DFT results

## ScHfIn2 (P4/mmm)
DFT (r2SCAN) results
volume: 21.7 Å³ per atom

## Ca3Pt3Al8 (C2/m)
DFT (r2SCAN) results
volume: 18.6 Å³ per atom

## Ta2FeNi9 (P4/mmm)
DFT (r2SCAN) results
volume: 11.7 Å³ per atom

## HfNb3 (Cmcm)
DFT (r2SCAN) results
volume: 19.0 Å³ per atom

## SrAu4Si (Cmcm)
DFT (r2SCAN) results
volume: 21.6 Å³ per atom

## Ni(NO3)2 (Pmn2_1)
r2SCAN+U results
volume: 12.9 Å³ per atom
experimental value: Ni(NO3)2 (Pa-3): volume 10.85 Å³/atom (diffraction)

## La3In2Ga2 (C2/m)
DFT (r2SCAN) results
volume: 28.9 Å³ per atom

## CuZn4Ga (I4/mcm)
DFT (r2SCAN) results
volume: 15.0 Å³ per atom

## Y4GaAsS2 (P2/m)
DFT (r2SCAN) results
volume: 23.3 Å³ per atom

## Ca2Pd5Au2In (P4/mbm)
DFT (r2SCAN) results
volume: 19.0 Å³ per atom

## Rb2KEuI6 (C2/m)
r2SCAN+rVV10 results
volume: 47.3 Å³ per atom

## Co2Rh4GaAl (P4/mmm)
DFT (r2SCAN) results
volume: 13.1 Å³ per atom

## Te5Br2 (C2/c)
r2SCAN+rVV10 results
volume: 34.4 Å³ per atom

## NbS2 (P-6m2)
r2SCAN+rVV10 results
volume: 21.5 Å³ per atom

## FeAl2SnO6 (P1)
r2SCAN+U results
volume: 9.9 Å³ per atom

## Y3PbC (Pm-3m)
DFT (r2SCAN) results
volume: 23.6 Å³ per atom

## KPbSbBr6 (P-31c)
r2SCAN+rVV10 results
volume: 36.8 Å³ per atom

## PbMg3Cl8 (R-3m)
r2SCAN+rVV10 results
volume: 24.5 Å³ per atom

## Y6PdBi2 (P-62m)
r2SCAN+rVV10 results
volume: 28.3 Å³ per atom

## Hf4ZnC3 (P6_3/mmc)
DFT (r2SCAN) results
volume: 14.4 Å³ per atom

## Fe2RuBr8 (C2/m)
r2SCAN+U+rVV10 results
volume: 28.5 Å³ per atom

## Ti13Fe2 (P-1)
DFT (r2SCAN) results
volume: 16.3 Å³ per atom

## Cu5Ga2Al (I4/mmm)
DFT (r2SCAN) results
volume: 12.6 Å³ per atom

## Sr2CmMoO6 (P21/c)
r2SCAN+U results
volume: 14.4 Å³ per atom